Simulation summary

Calculations on Ag3Nb in P4/nmm (-1.5% uniaxial deformation along [001]) with DFT (PBEsol) yield a calculated band gap Eg of 0.00 eV.
With DFT (PBEsol), we obtain for ordered ScSi0.25Ge0.75 in Cm (atomic ordering with Imm2 symmetry) a calculated band gap Eg of 0.00 eV.
With DFT-LDA, we obtain for AlRuNbMg in F-43m a calculated band gap Eg of 0.29 eV.
Calculations on Sn3Au3PdIn2 in P3m1 with DFT (PBEsol) yield a calculated band gap Eg of 0.00 eV.
With r2SCAN+SOC, we obtain for NiMn4Ta5 in P4/mmm a calculated band gap Eg of 0.00 eV.
With PBEsol0, we obtain for ZnHg2Cd3Te6 in Cm a calculated band gap Eg of 1.37 eV.
With mTASK, we obtain for SnVHfS6 in P3m1 (spin polarisation off) a calculated band gap Eg of 0.00 eV.
Calculations on ordered CdSe0.5Te0.5 in P-4m2 (+1% uniaxial deformation along [100]) with hybrid DFT (HSE06) yield a calculated band gap Eg of 1.03 eV.
Calculations on ordered Sc0.6Ga0.4N in I-4m2 (-3.6% biaxial strain parallel to (001)) with DFT-LDA yield a calculated band gap Eg of 1.63 eV.
With B1WC, we obtain for Rb3PoF in Pm-3m a calculated band gap Eg of 2.57 eV.
Calculations on WSi in P2_13 with rMGGAC yield a calculated band gap Eg of 0.00 eV.
Calculations on C6H3I2NSe3 in P-1 with HSE06+D3(BJ) yield a calculated band gap Eg of 0.66 eV.
With WC, we obtain for SnRb2Cl4I2 in I4/mmm a calculated band gap Eg of 1.20 eV.
Calculations on Ta2TiMoSi4 in Pmm2 with HISS yield a calculated band gap Eg of 0.00 eV.
Calculations on AlSc2BN4 in Pm with hybrid DFT (HSE06) yield a calculated band gap Eg of 3.24 eV.
With BEEF-vdW, we obtain for SnIn2Se in Pmm2 a calculated band gap Eg of 0.00 eV.
With hybrid DFT (HSE06), we obtain for FeMn2Nb in P4/mmm a calculated band gap Eg of 0.00 eV.
Calculations on Co6USc3Ge2 in P3m1 (+3% biaxial strain parallel to (0001)) with r2SCAN+SOC yield a calculated band gap Eg of 0.00 eV.
Calculations on GaAl2P2As in Imm2 with DFT (r2SCAN) yield a calculated band gap Eg of 1.77 eV.
With HSE06+D3(BJ), we obtain for C12H6Se6 in C2/c a calculated band gap Eg of 1.67 eV.
With DFT (PBEsol), we obtain for Ni2MgTe3 in P6_322 (-0.8% biaxial strain parallel to (0001)) a calculated band gap Eg of 0.00 eV.
With AM05, we obtain for Sn2CoLa6 in P-62m a calculated band gap Eg of 0.00 eV.
Calculations on Ni2Fe2Co3 in Imm2 (P = 15 GPa) with hybrid DFT (HSE06) yield a calculated band gap Eg of 0.00 eV.
Calculations on RuNb7 in Im-3m (+3% uniaxial deformation along [001]) with vdW-DF2 yield a calculated band gap Eg of 0.00 eV.
With TASK, we obtain for MoZn2O4 in C2/c (+2.4% uniaxial deformation along [010]) a calculated band gap Eg of 0.99 eV.
Calculations on SiH4 in C2/c with evGW0@PBEsol yield a calculated band gap Eg of 9.29 eV.
With evGW@r2SCAN, we obtain for In2F3 in C2/m a calculated band gap Eg of 2.99 eV.
With rev-vdW-DF2, we obtain for KCl2 in C2/m a calculated band gap Eg of 2.48 eV.
With hybrid DFT (HSE06), we obtain for YAB (YAl3B4O12) in R32 (at 4 GPa) a calculated band gap Eg of 7.45 eV. Experimentally, YAl3B4O12 (R32) at ambient pressure has an optical gap of 7.5 eV (ultraviolet transmission cutoff).
With hybrid DFT (HSE06), we obtain for Co4Ir3 in R3m (-1% uniaxial deformation along [1-100]) a calculated band gap Eg of 0.00 eV.
With hybrid DFT (HSE06), we obtain for FeCrSr4O6 in C2/m (+1.6% uniaxial deformation along [001]) a calculated band gap Eg of 1.83 eV.
Calculations on ordered PbZr0.5Ti0.5O3 in Pmm2 (-0.75% biaxial strain parallel to (001)) with PBE0 yield a calculated band gap Eg of 4.13 eV.